crystal	space group	system	expt.	theory	remark	result
Cs2SnHgCl6	R-3	-	-	TASK	doubtful	conduction-band effective mass 0.24 m_0
TiAuIn2	P4/mmm	-	-	WC	-	near-Fermi-level density of states (DOS, window half-width ≈ 0.2 eV) 0.571 states/eV per atom; mean Fermi speed 4.204 10⁵ m/s
V2CuGa	P4/mmm	-	-	HISS	-	calculated energy band gap 0.0 eV
AgF	I4/mmm	on the lattice of HgF	-	r2SCAN+rVV10	-	wavenumber of the lowest-lying optical phonon at the Brillouin zone centre (negative if imaginary) 31.61 cm-1
3R graphite (carbon)	-	at 4 GPa	C (R-3m) at ambient pressure: volume 8.74 Å³/atom (diffraction)	vdW-DF-cx	-	cell volume per atom 8 Å3/atom
SrCu4In	F-43m	-	-	SevenNet-0 (machine-learned potential)	-	wavenumber of the lowest-lying optical phonon at the Brillouin zone centre (negative if imaginary) 85.88 cm-1
YZr2N3	I4/mmm	-0.5% biaxial strain in the (001) plane	-	SevenNet-0 (machine-learned potential)	-	cell volume per atom 13 Å3/atom
chalcopyrite zinc silicon nitride	-	+2% biaxial strain in the (110) plane	-	PET-MAD-S 1.6 (machine-learned potential)	-	cell volume per atom 11 Å3/atom